Calculated properties

At the mBEEF level, double perovskite Ba2FeMoO6 [Fm-3m] shows a volume of 13.2 Å³ per atom. In the lab, Ba2FeMoO6 (Fm-3m) shows a volume of 13.13 Å³/atom (diffraction).
At the MACE-MPA-0 (machine-learned potential) level, As4 Hf1 Ni3 Pd1 Ti2 [#6] shows a bulk modulus of 134 GPa.
According to DFT-r2SCAN, Bi2 Ge1 In4 Te1 [#121] (same cell size and shape as In$_4$GeSb$_2$Te) has a shear modulus (Hill average) of 18.48 GPa, a Young's modulus (Hill average) of 49.18 GPa, an elastic constant C11 of 63.89 GPa, an elastic constant C12 of 40.64 GPa, an elastic constant C13 of 40.38 GPa and an elastic constant C33 of 65.38 GPa.
At the PBEsol0 level, Al3 Cd2 Cr1 O8 [#166] (shear strain of +3.38% between the [11-20] and [0001] directions) shows a net magnetic moment of 0.21 μB per atom.
According to rev-vdW-DF2, As1 Li1 Sn1 [#166] has a computed band gap of 0.00 eV.
At the DFT-HSE06 level, MgMnCoPt [P-42m] shows a density of states within about 0.4 eV of the Fermi level of 0.361 states/eV per atom, a spin polarisation near the Fermi level of -28.56 % and a largest spin moment on one atom of 3.953 μB.
According to PET-OMat-S (machine-learned potential), Ag3 Au1 Ba3 In2 [#8] (+1% (100) biaxial strain, out-of-plane dimension fixed) has an energy relative to the unstrained cell of 1.485 meV/atom and a mean in-plane stress, positive in tension of 0.751 GPa.
At the rev-vdW-DF2 level, Pt1 S8 Sn2 Zr1 [#156] shows a hole mass (harmonic mean over directions) of 1.730 m_e.
At the MACE-MPA-0 (machine-learned potential) level, KAg3S2 [R-3m] shows a formation energy of -0.25 eV per atom.
According to DFT-PBEsol, Na3SeH [Pm-3m] has a hole mass (harmonic mean over directions) of 1.089 m_e.
According to PET-OMAD-S (machine-learned potential), CsSb [P21/c] has a formation energy of -0.47 eV per atom.
At the BEEF-vdW level, Ag2Te2Se [C2/m] shows a formation energy of 0.03 eV per atom.
According to HSE12s, Ni2 S6 V1 [#12] has a net magnetic moment of 0.11 μB per atom.
According to DFT-HSE06, Ag7In [Fm-3m] has a formation energy of -0.04 eV per atom.
According to DFT-r2SCAN, Ba2PBr [R-3m] has an elastic constant C33 of 40.63 GPa, an elastic constant C44 of 18.11 GPa, a Poisson's ratio (Hill average) of 0.260, a longitudinal speed of sound in a polycrystal of 3.478 km/s, a transverse speed of sound in a polycrystal of 1.981 km/s and an elastic Debye temperature of 195.7 K.
At the DFT-PBEsol level, Pd3 Y2 Zn1 [#123] (+2% (001) biaxial strain, out-of-plane dimension fixed) (remark: doubtful: the k-mesh, or the interpolation on it, may be too coarse) shows a density of states within about 0.2 eV of the Fermi level of 0.506 states/eV per atom, an energy relative to the unstrained cell of 10.26 meV/atom and a mean in-plane stress, positive in tension of 4.452 GPa.
According to DFT-PBEsol, C2 Hf2 Nb3 Ti1 [#156] has a formation energy of -0.38 eV per atom.
At the DFT-r2SCAN level, RuCo2GeSi2 [Amm2] (-1% uniaxial strain along [001]) shows a density of states within about 0.2 eV of the Fermi level of 0.229 states/eV per atom, a spin polarisation near the Fermi level of 36.04 %, a largest spin moment on one atom of 1.035 μB, an energy relative to the unstrained cell of 0.745 meV/atom and a uniaxial stress, positive in tension of -1.951 GPa.
At the B1WC level, HfTiSnS6 [R-3] (+2.25% uniaxial strain along [11-20]) shows a computed smallest direct gap of 1.581 eV.
At the DFT-HSE06 level, O2 Pb1 [#62] ((010) plane strained biaxially by -0.75%) (remark: doubtful) shows a computed smallest direct gap of 0.578 eV.
According to DFT-r2SCAN, As2 In3 N1 [#156] (external pressure of 2 GPa) has a density of states within about 0.4 eV of the Fermi level of 0.102 states/eV per atom.
At the DFT-HSE06 level, cubic perovskite LaCuO$_3$ (external pressure of 4 GPa) shows a volume of 11.0 Å³ per atom. As measured, LaCuO3 (P4/mmm) at ambient pressure has a volume of 11.59 Å³/atom (diffraction).
At the DFT-HSE06 level, Ca2 Ge1 Si1 Sr2 [#115] (external pressure of 1.5 GPa) shows a computed smallest direct gap of 0.817 eV.
According to DFT-r2SCAN, PtPd4Ag3Au [Imm2] (+1.12% shear strain between [001] and [100]) has a density of states within about 0.2 eV of the Fermi level of 0.502 states/eV per atom, an energy relative to the unstrained cell of 0.446 meV/atom and a shear stress of 0.796 GPa.
According to r2SCAN+rVV10, H4 I4 Se1 Sn4 Te3 [#160] (remark: doubtful: the gap is so narrow that the bands may be inverted) has a hole mass (harmonic mean over directions) of 0.816 m_e.
At the WC level, Bi1 Mg1 Sc1 [#129] shows a density of states within about 0.2 eV of the Fermi level of 0.863 states/eV per atom.
At the DFT-PBEsol level, Bi2 O7 Si2 [#12] (remark: without LO-TO splitting) shows a highest zone-center phonon frequency of 1040 cm⁻¹.
According to DFT-PBEsol, H1 K1 S1 [#26] has a mean electronic relative permittivity of 2.291 and a long-wavelength refractive index (mean over directions) of 1.514.
At the HSE06+BSE level, Cl4 H2 Si2 [#14] ([001] axis strained uniaxially by +1%) shows a binding energy of the lowest direct exciton of 1.721 eV, an energy of the lowest bright exciton of 4.123 eV and a refractive index at 589 nm with excitons of 1.831.
At the DFT-HSE06 level, Al5 Rh1 Zr1 [#123] (-2.4% (100) biaxial strain, out-of-plane dimension fixed) shows a density of states within about 0.2 eV of the Fermi level of 0.228 states/eV per atom.
According to SevenNet-0 (machine-learned potential), Mo5 Ni1 Pt1 Ti1 [#25] has a shear modulus (Hill average) of 66.81 GPa, a Young's modulus (Hill average) of 183.7 GPa, a Poisson's ratio (Hill average) of 0.374, a longitudinal speed of sound in a polycrystal of 5.630 km/s, a transverse speed of sound in a polycrystal of 2.523 km/s and an elastic Debye temperature of 340.2 K.
According to DFT-HSE06, Pt1 Se2 Te2 V1 [#164] has a density of states within about 0.2 eV of the Fermi level of 0.217 states/eV per atom, a spin polarisation near the Fermi level of 25.08 % and a largest spin moment on one atom of 1.934 μB.